Computed values

Calculations on Hf<sub>5</sub>TaC<sub>2</sub> (P3m1, no. 156) with DFT (r2SCAN) yield a cell length a of 3.205 Å and a unit-cell parameter c of 15.58 Å.
With DFT (r2SCAN), we obtain for CoPt<sub>3</sub> (P4/mmm, no. 123) a cell length a of 2.729 Å, a unit-cell parameter c of 7.707 Å, a mass per unit volume of 18.63 g/cm3, an average nearest-neighbor distance ⟨d<sub>NN</sub>⟩ of 2.652 Å and a minimum interatomic distance of 2.626 Å.
Calculations on a Hf<sub>Ti</sub> center in TiPdGe (P-62m, no. 189) (11.1% Hf doping) with DFT (r2SCAN) yield a cell length a of 6.614 Å, a unit-cell parameter c of 3.735 Å, a mean dopant–neighbour distance over the 11 closest atoms of 2.881 Å and a volume change per atom of 0.909 %.
With DFT (r2SCAN), we obtain for C49-titanium disilicide a cell length a of 3.529 Å, a unit cell dimension b of 13.54 Å and a unit-cell parameter c of 3.563 Å. Experimentally, TiSi2 (Cmcm) has a = 3.55, b = 13.49, c = 3.55 Å (film, X-ray diffraction, on the paper's own axes).
With DFT (r2SCAN), we obtain for a Zr<sub>Y</sub> center (site 1 of 3) in Y<sub>7</sub>Rh<sub>3</sub> (P6<sub>3</sub>mc, no. 186) (1 in every 28 substituted) a cell length a of 9.779 Å, a unit-cell parameter c of 6.232 Å, a mean dopant–neighbour distance over the 3 closest atoms of 2.677 Å and a volume change per atom of -0.755 %.
With DFT (PBEsol), we obtain for a Pb<sub>Ga</sub> center (site 1 of 3) in La<sub>2</sub>Pd<sub>3</sub>InGa<sub>4</sub> (C222, no. 21) (1 in every 12 substituted) a cell length a of 6.138 Å, a unit cell dimension b of 6.145 Å, a unit-cell parameter c of 10.73 Å, a mean dopant–neighbour distance over the 4 closest atoms of 2.696 Å and a volume change per atom of 1.896 %.
Calculations on In substituting for Sn (next to 1 Ge and 3 Sn) in Sn5Ge7 (P3) (1 in 15) with DFT (r2SCAN) yield a cell length a of 7.362 Å, a unit-cell parameter c of 7.083 Å, a mean dopant–neighbour distance over the 4 closest atoms of 2.715 Å and a volume change per atom of -0.204 %.
With DFT (r2SCAN), we obtain for famatinite Cu3SbS4 (I-42m) a cell length a of 5.371 Å and a unit-cell parameter c of 10.74 Å. Experimentally, it has a = 5.38 Å (X-ray powder photographs).
Calculations on a Cd<sub>Lu</sub> center (site 1 of 2) in LuBi<sub>3</sub>O<sub>6</sub> (R-3, no. 148) (1 in every 4 substituted) with DFT (PBEsol) yield a cell length a of 10.13 Å, a unit-cell parameter c of 11.13 Å, a mean dopant–neighbour distance over the 6 closest atoms of 2.310 Å and a volume change per atom of 0.712 %.
With DFT (PBEsol), we obtain for Ta<sub>4</sub>Fe<sub>15</sub>NiRh<sub>4</sub> (R3m, no. 160) a cell length a of 9.331 Å and a unit-cell parameter c of 11.52 Å.
With DFT (PBEsol), we obtain for Heusler UNi<sub>2</sub>Sn a cell length a of 6.379 Å, a mass per unit volume of 12.13 g/cm3, an average nearest-neighbor distance ⟨d<sub>NN</sub>⟩ of 2.762 Å and a minimum interatomic distance of 2.762 Å. In the lab, it shows a = 6.485 Å.
With DFT (r2SCAN), we obtain for Lu substituting for Mg (2-fold site) in MgB7 (C2/m) (1 in 8) a cell length a of 10.06 Å, a unit cell dimension b of 10.49 Å, a unit-cell parameter c of 5.946 Å, a mean dopant–neighbour distance over the 2 closest atoms of 2.428 Å and a volume change per atom of 0.485 %.
Calculations on PdNi<sub>2</sub>Al<sub>3</sub> (P4/mmm, no. 123) with DFT (r2SCAN) yield a cell length a of 2.911 Å, a unit-cell parameter c of 8.903 Å, a mass per unit volume of 6.708 g/cm3, an average nearest-neighbor distance ⟨d<sub>NN</sub>⟩ of 2.513 Å and a minimum interatomic distance of 2.486 Å.
With DFT (r2SCAN), we obtain for cobalt sulfoantimonide (CoSbS) (P2<sub>1</sub>/c, no. 14) a cell length a of 6.028 Å, a unit cell dimension b of 5.814 Å, a unit-cell parameter c of 6.036 Å, a mass per unit volume of 6.938 g/cm3, an average nearest-neighbor distance ⟨d<sub>NN</sub>⟩ of 2.352 Å and an angle β between the conventional lattice vectors a and c of 105.7 deg. As measured, CoSbS (paracostibite, Pbca) has a density of 7.1 g/cm³ (X-ray density from cell).
Calculations on Sc<sub>4</sub>ZnPt<sub>7</sub> (C2, no. 5) (large pair separation) with DFT (r2SCAN) yield a cell length a of 5.616 Å, a unit cell dimension b of 24.79 Å, a unit-cell parameter c of 5.627 Å and a minimum Zn–Zn separation of 5.081 Å.
Calculations on ordered In<sub>0.8</sub>Ga<sub>0.2</sub>P<sub>0.2</sub>Sb<sub>0.8</sub> (Cm, no. 8) with DFT (r2SCAN) yield a cell length a of 14.88 Å, a unit cell dimension b of 4.483 Å, a unit-cell parameter c of 10.98 Å, a mass per unit volume of 5.463 g/cm3, an average nearest-neighbor distance ⟨d<sub>NN</sub>⟩ of 2.660 Å and an angle β between the conventional lattice vectors a and c of 119.7 deg.
Calculations on an Ag<sub>Pt</sub> center in cooperite (platinous sulfide) (1 in every 16 substituted) with DFT (r2SCAN) yield a cell length a of 3.510 Å, a unit-cell parameter c of 6.137 Å, a mean dopant–neighbour distance over the 4 closest atoms of 2.445 Å and a volume change per atom of 1.216 %.
With DFT (PBEsol), we obtain for a Cl<sub>P</sub> center in MnFe<sub>4</sub>B<sub>2</sub>P (Fmmm, no. 69) (1 in every 4 substituted) a cell length a of 7.663 Å, a unit cell dimension b of 7.654 Å, a unit-cell parameter c of 10.19 Å, a mean dopant–neighbour distance over the 10 closest atoms of 2.392 Å and a volume change per atom of 1.048 %.
With hybrid DFT (HSE06), we obtain for ordered AlP<sub>0.4</sub>As<sub>0.2</sub>Sb<sub>0.4</sub> (R3m, no. 160) a cell length a of 4.089 Å, a unit-cell parameter c of 50.32 Å, a mass per unit volume of 3.522 g/cm3, an average nearest-neighbor distance ⟨d<sub>NN</sub>⟩ of 2.461 Å and a minimum interatomic distance of 2.370 Å.
With DFT (r2SCAN), we obtain for Sr<sub>4</sub>O<sub>3</sub>F<sub>2</sub> (C2/m, no. 12) a cell length a of 12.28 Å, a unit cell dimension b of 3.632 Å, a unit-cell parameter c of 9.285 Å, a mass per unit volume of 4.233 g/cm3, an average nearest-neighbor distance ⟨d<sub>NN</sub>⟩ of 2.487 Å and an angle β between the conventional lattice vectors a and c of 124.2 deg.
With hybrid DFT (HSE06), we obtain for potassium nitrite (KNO<sub>2</sub>) (P2<sub>1</sub>/c, no. 14) a cell length a of 4.583 Å, a unit cell dimension b of 9.563 Å, a unit-cell parameter c of 7.303 Å, a mass per unit volume of 1.888 g/cm3, an average nearest-neighbor distance ⟨d<sub>NN</sub>⟩ of 1.631 Å and an angle β between the conventional lattice vectors a and c of 110.7 deg. In experiments on KNO2 (P21/c), a = 4.401, b = 9.597, c = 6.982 Å (neutron powder diffraction, on the paper's own axes). In experiments on KNO2 (phase not stated), the density is 1.91 g/cm³ (298 K).
With DFT (PBEsol), we obtain for Sr<sub>2</sub>AuIn<sub>7</sub> (Cmm2, no. 35) a cell length a of 6.581 Å, a unit cell dimension b of 6.585 Å and a unit-cell parameter c of 12.42 Å.
Calculations on a Se<sub>Hg</sub> center in Cu<sub>2</sub>HgSiS<sub>4</sub> (Pmn2<sub>1</sub>, no. 31) (1 in every 4 substituted) with DFT (r2SCAN) yield a cell length a of 7.643 Å, a unit cell dimension b of 6.390 Å, a unit-cell parameter c of 6.349 Å, a mean dopant–neighbour distance over the 4 closest atoms of 2.506 Å and a volume change per atom of 0.862 %.
With DFT (PBEsol), we obtain for an Ag<sub>Cu</sub> center in RhCu<sub>2</sub>Al<sub>4</sub> (Cmmm, no. 65) (1 in every 8 substituted) a cell length a of 6.112 Å, a unit cell dimension b of 8.104 Å, a unit-cell parameter c of 4.072 Å, a mean dopant–neighbour distance over the 12 closest atoms of 2.718 Å and a volume change per atom of 1.653 %.